First-principles data

Within PBEsol+DMFT, Cr1 N4 Zr3 (R-3m) is found to have a calculated Eg of 0.0 eV. Within vdW-DF, Co1 Hf1 Ni1 Si3 (R3m) ((0001) plane strained biaxially by +1.5%, remaining dimensions unchanged) is found to have a density of states within about 0.2 eV of the Fermi energy of 0.358 states/eV per atom. beta-KrF2 (under 4 GPa) was studied in HSE06+D3, where its mean atomic volume equals 17 Å^3/atom. Within HSE06, stannite Cu2ZnSiS4 (I-42m) is found to have a calculated Eg^dir of 2.590 eV. When Cu2ZnSiS4 (wurtz-stannite, Pmn21) is measured, the smallest direct gap is 3.39 eV (single crystal, E perpendicular to c, extrapolated to 0 K, piezoreflectance). BaSrAgAs (F-43m) was studied in PET-MAD-S 1.6 (machine-learned potential), where its bulk modulus B0 equals 37 GPa. As1 Mn4 P1 Sb2 (P-3m1) was studied in PBEsol, where its bulk modulus B0 equals 102 GPa. Within PET-OMAD-S (machine-learned potential), As4 S1 Sc4 Zn1 (R3m) (remark: without LO-TO splitting) is found to have a top zone-centre optical mode of 367 cm-1. Within PBEsol, Br6 Cs2 Th1 (Fm-3m) is found to have a GH of 5.12 GPa, an E_Hill of 13.18 GPa, an elastic tensor component C11 of 15.48 GPa, an elastic tensor component C12 of 7.64 GPa and an elastic tensor component C44 of 6.13 GPa. Within HSE06, Hg1 O6 Ta2 (P42/mnm) ((001)-plane biaxial strain: +3%) is found to have an out-of-plane strain normal to (001) of -2.589 %. Hf1 P2 Sc1 (P4/mmm) was studied in HSE06 (remark: doubtful: it includes the strain energy of another functional's geometry), where its formation enthalpy equals -1.6 eV/atom. Fe2 Os1 P4 Ru1 (Pm) was studied in LDA, where its calculated Eg equals 0.0 eV. Within PBEsol, Co1 Ir2 Nb1 (Ama2) (in the WIr2Co lattice) is found to have a density of states within about 0.2 eV of the Fermi energy of 0.570 states/eV per atom, a GH of 184.4 GPa, an E_Hill of 471.5 GPa, a ν (Hill average) of 0.279, a longitudinal wave speed cL in a polycrystal of 6.014 km/s and a transverse sound velocity vt of the polycrystalline aggregate of 3.331 km/s. Within PBEsol, Cu2 Fe1 Ni9 (P4/mmm) ([001] axis strained uniaxially by -1.2%) is found to have a magnetic moment of 0.6 Bohr magnetons per atom. Sb2 Zn3 (P-3m1) was studied in MACE-MPA-0 (machine-learned potential), where its elastic tensor component C44 equals 14.38 GPa, its ν (Hill average) equals 0.350, its longitudinal wave speed cL in a polycrystal equals 3.239 km/s, its transverse sound velocity vt of the polycrystalline aggregate equals 1.556 km/s and its Debye temperature from elastic constants equals 183.4 K. Within r2SCAN+D3(BJ), C5H8N4O4 (Cc) is found to have a hole effective mass mh* harmonically averaged over directions of 3.441 m_0. SrCaPb4O10 (P1) was studied in MACE-MPA-0 (machine-learned potential), where its GH equals 33.07 GPa, its E_Hill equals 88.43 GPa, its ν (Hill average) equals 0.337, its longitudinal wave speed cL in a polycrystal equals 4.271 km/s, its transverse sound velocity vt of the polycrystalline aggregate equals 2.118 km/s and its Debye temperature from elastic constants equals 282.5 K. Ni4SnSb (P4mm) was studied in MACE-MPA-0 (machine-learned potential), where its mean atomic volume equals 15 Å^3/atom. Co3Mn (P-6m2) was studied in PBEsol (remark: doubtful), where its mean atomic volume equals 10 Å^3/atom. Within PET-OMat-S (machine-learned potential), Co6Pd2SiGe3 (P3m1) is found to have a min. optical phonon freq. at Γ (imag. as negative) of 59.63 cm-1. Within MACE-MPA-0 (machine-learned potential), Co3 Fe4 Ni1 (I4/mmm) is found to have a formation enthalpy of 0.0 eV/atom. O9 V4 Zn2 (P1) was studied in PBE+U, where its unit-cell parameter a equals 5.106 Å, its b-axis lattice constant equals 5.186 Å and its length of lattice vector c equals 13.88 Å. Ag1 Ca1 F1 Te1 (P4/nmm) ([001] axis strained uniaxially by -0.5%) was studied in r²SCAN, where its electron effective mass m* equals 0.26 m_0. Within LDA, half-Heusler TiCoAs is found to have a bulk modulus B0 of 194 GPa. Within r²SCAN, Co2Al3 (P-3m1) (-1% biaxial strain in the (11-20) plane) is found to have a density of states within about 0.2 eV of the Fermi energy of 0.744 states/eV per atom, an elastic strain energy of 2.734 meV per atom and a direction-averaged in-plane stress σip (positive for tension) of -3.301 GPa. Within r²SCAN, Mg1 Pd2 (Pnma) is found to have a mean atomic volume of 15 Å^3/atom. F1 Ni1 O3 Pb2 (P4/nmm) was studied in r2SCAN+rVV10, where its density of states within about 0.4 eV of the Fermi energy equals 0.234 states/eV per atom, its spin polarization P close to the Fermi level equals 51.78 % and its maximum local spin moment equals 1.063 Bohr magnetons. Within v2-sregTM, Au1 Mn1 Zr6 (Fmmm) is found to have a calculated Eg of 0.0 eV. Within PET-MAD-S 1.6+D3(BJ) (machine-learned potential), C1 S14 (R-3m) (under 8 GPa) is found to have a mean atomic volume of 19 Å^3/atom. In experiments on C1 S14 (R-3m) at ambient pressure, the volume is 25.30 Å³/atom (diffraction). Within PET-OMat-S (machine-learned potential), As2 Co1 Rh1 (P-3m1) is found to have a formation enthalpy of -0.3 eV/atom. Within r²SCAN, MgTaAu6 (P4/mmm) is found to have a formation enthalpy of -0.1 eV/atom. Within PBEsol, Ge2 Pb3 Sn5 (R3m) (remark: doubtful) is found to have a density of states within about 0.2 eV of the Fermi energy of 0.250 states/eV per atom. Within r²SCAN, Cd1 S1 Sn1 Te1 (P4/mmm) is found to have a formation enthalpy of -0.3 eV/atom.